First-principles data

Calculations on Pt5Ni (Pm, No. 6) with MACE-MPA-0 (machine-learned potential) yield a shear modulus (Hill average) of 44.85 GPa, a Young's modulus (Hill average) of 126.2 GPa, a Poisson's ratio (Hill average) of 0.406, a longitudinal speed of sound in a polycrystal of 3.881 km/s, a transverse speed of sound in a polycrystal of 1.541 km/s and an elastic Debye temperature of 210.0 K. Calculations on CdBe2Se2S (Cc, No. 9) with PET-OMAD-S (machine-learned potential) yield a shear modulus (Hill average) of 35.73 GPa, a Young's modulus (Hill average) of 91.50 GPa, a highest zone-centre vibration of the computed cell of 532.6 cm⁻¹, an energy of mixing from CdBe2S3 and CdBe2Se3 in the Cc structure of 4.787 meV/atom, a Poisson's ratio (Hill average) of 0.281 and a longitudinal speed of sound in a polycrystal of 4.999 km/s. With PET-OMAD-S (machine-learned potential), we obtain for CaAg2GeS4 (I222, No. 23) a shear modulus (Hill average) of 14.09 GPa, a Young's modulus (Hill average) of 38.43 GPa, a Poisson's ratio (Hill average) of 0.363, a longitudinal speed of sound in a polycrystal of 3.812 km/s, a transverse speed of sound in a polycrystal of 1.765 km/s and an elastic Debye temperature of 214.7 K. Calculations on MgBe2Se3 (Cc, No. 9) with DFT-PBEsol yield a shear modulus (Hill average) of 32.61 GPa, a Young's modulus (Hill average) of 84.03 GPa and a Poisson's ratio (Hill average) of 0.288. With SevenNet-0 (machine-learned potential), we obtain for La2Si2O7 (P43212) a shear modulus (Hill average) of 33.50 GPa, a Young's modulus (Hill average) of 91.03 GPa, an elastic constant C11 of 195.4 GPa, an elastic constant C12 of 98.48 GPa, an elastic constant C13 of 50.81 GPa and an elastic constant C33 of 182.1 GPa. With PET-OMat-S (machine-learned potential), we obtain for Y3Ga2Ge2 (C2/m) a shear modulus (Hill average) of 47.17 GPa, a Young's modulus (Hill average) of 116.3 GPa, a Poisson's ratio (Hill average) of 0.232, a longitudinal speed of sound in a polycrystal of 4.811 km/s, a transverse speed of sound in a polycrystal of 2.841 km/s and an elastic Debye temperature of 332.5 K. With PET-MAD-S 1.6 (machine-learned potential), we obtain for Cd3Hg2Se2Te3 (Cm, No. 8) a shear modulus (Hill average) of 12.04 GPa, a Young's modulus (Hill average) of 32.91 GPa, a Poisson's ratio (Hill average) of 0.366, a longitudinal speed of sound in a polycrystal of 2.970 km/s, a transverse speed of sound in a polycrystal of 1.365 km/s and an elastic Debye temperature of 142.9 K. Calculations on chalcopyrite cadmium germanium diarsenide with PET-MAD-S 1.6 (machine-learned potential) yield a shear modulus (Hill average) of 29.68 GPa, a Young's modulus (Hill average) of 76.69 GPa, an elastic constant C11 of 91.96 GPa, an elastic constant C12 of 49.69 GPa, an elastic constant C13 of 48.30 GPa and an elastic constant C33 of 78.90 GPa. In the lab, it shows a shear modulus of 29.5 GPa, a Young's modulus of 74 GPa, a C11 of 94.5 GPa (chalcopyrite, single crystal, 290 K, ultrasonic wave velocity), a C12 of 59.6 GPa (tetragonal, single crystal, 298 K), a C13 of 59.7 GPa (chalcopyrite, single crystal, 290 K, ultrasonic wave velocity) and a C33 of 86.6 GPa (single crystal).